First-principles data

With SevenNet-0 (machine-learned potential), we obtain for Zr2GeSiO8 (I-4) an E_f of -2.79 eV atom⁻¹.

Calculations on CrV2WN4 (P-6m2) with PET-OMat-S (machine-learned potential) (remark: without LO-TO splitting) yield a highest Γ-point phonon frequency of 657 cm⁻¹.

With DFT (PBEsol), we obtain for Ta3Nb2MoC6 (P3m1) an E_f of -0.53 eV atom⁻¹.

With HSE06 hybrid DFT, we obtain for Mn2Hf2CSi2 (I4/mmm) (no spin) a density of electronic states g(E) within roughly 0.4 eV on either side of the Fermi level of 0.473 states/eV per atom.

Calculations on Sn4Ge2Se3Te3 (P2/m) (P = 2 GPa) with r2SCAN meta-GGA yield a V/N of 26.8 Å^3/atom.

Calculations on ZrPd2O6 (P-31m) with DFT (PBEsol) yield a compression modulus of 213 GPa.

With HSE06 hybrid DFT, we obtain for MgAg2ZrSe4 (I-4) ((001) biaxial strain, ε = +2.4%) a strain perpendicular to the (001) plane of -3.633 %.

With DFT-LDA, we obtain for ZnSb2O6 (C2/m) an E_f of -1.41 eV atom⁻¹.

With DFT (PBEsol), we obtain for ZnAlSbS (R3m) an E_f of -0.40 eV atom⁻¹.

Calculations on YZnPb2 (P4/nmm) with DFT (PBEsol) yield an E_f of -0.33 eV atom⁻¹.

With DFT-LDA, we obtain for FeCu2Au (R-3m) a density of electronic states g(E) within roughly 0.2 eV on either side of the Fermi level of 0.625 states/eV per atom, a mean Fermi velocity ⟨vF⟩ of 4.505 10⁵ m/s, a spin polarisation of the electronic states near the Fermi level of -46.36 % and a highest spin moment of any atom of 2.493 μ_B.

With HSE06 hybrid DFT, we obtain for HfMnIrGe (F-43m) a computed lowest direct band-gap energy E_dir of 1.100 eV, a shear modulus (VRH average) of 108.9 GPa, a VRH-averaged elastic modulus E of 280.5 GPa, an elastic stiffness constant C11 of 363.6 GPa, an elastic stiffness constant C12 of 149.4 GPa and an elastic stiffness constant C44 of 110.1 GPa.

With optB88-vdW, we obtain for Zn4SeTe2S (Cm) (-0.8% uniaxial deformation along [001]) a hole effective mass (harmonic mean over directions) of 0.257 m_0, a strain energy of 0.289 meV atom⁻¹ and a σ_uniaxial (tensile > 0) of -0.459 GPa.

With rVV10, we obtain for ludlockite PbFe4As10O22 (+1% biaxial strain parallel to (001), zero out-of-plane strain) (remark: not the ground state) a total magnetic moment per atom of 0.54 μB per atom.

Calculations on RuNiAl2 (P4/mmm) with HSE12 (remark: without LO-TO splitting) yield a highest Γ-point phonon frequency of 418 cm⁻¹.

Calculations on L12 Ni3Sn (Pm-3m) (-1% biaxial strain in the (001) plane) with OFR2 (remark: doubtful: the average over energy may be far from the value at the Fermi level itself, and can even change the other way) yield a density of electronic states g(E) within roughly 0.2 eV on either side of the Fermi level of 0.670 states/eV per atom.

Calculations on Cr3Mn (Cmcm) with DFT (PBEsol) yield a computed bandgap energy of 0.00 eV.

Calculations on C12H8Br2AgN4 (P-1) (on the lattice of C12H8Br2CuN4) with HSE06+D3(BJ) (remark: doubtful: a missing or small moment may come from starting with too little spin, or none) yield a computed bandgap energy of 0.00 eV.

Calculations on Mg2ZrPbO6 (R3) ((0001) biaxial strain, ε = +1%) with SCAN (remark: doubtful) yield a hole effective mass (harmonic mean over directions) of 2.184 m_0.

Calculations on tetragonal triuranium silicide with PET-OMat-S (machine-learned potential) yield a V/N of 19.1 Å^3/atom. Experimentally, it has a volume of 19.77 Å³/atom (diffraction).

Calculations on LiH2I (P21/m) ((001) biaxial strain, ε = +1.5%) with rev-vdW-DF2 yield a cell parameter a of 4.185 Å, a unit-cell edge length b of 4.200 Å, a c-axis lattice parameter of 9.233 Å, a D_calc of 2.780 g/cm3, an average nearest-neighbor distance of 1.753 Å and a minimum distance from H to its nearest neighbors of 0.766 Å.

Calculations on C2F6Br5SeTa (Cmc21) with r2SCAN+D3(BJ) (remark: doubtful) yield a hole effective mass (harmonic mean over directions) of 3.026 m_0.

With PET-MAD-S 1.6 (machine-learned potential), we obtain for ZnTiGa2 (P4/mmm) a shear modulus (VRH average) of 49.33 GPa, a VRH-averaged elastic modulus E of 124.9 GPa, an elastic stiffness constant C11 of 152.4 GPa, an elastic stiffness constant C12 of 57.23 GPa, an elastic stiffness constant C13 of 59.55 GPa and an elastic stiffness constant C33 of 142.2 GPa.

Calculations on LiAcFeH6 (P3m1) with HSE06 hybrid DFT yield a V/N of 9.9 Å^3/atom.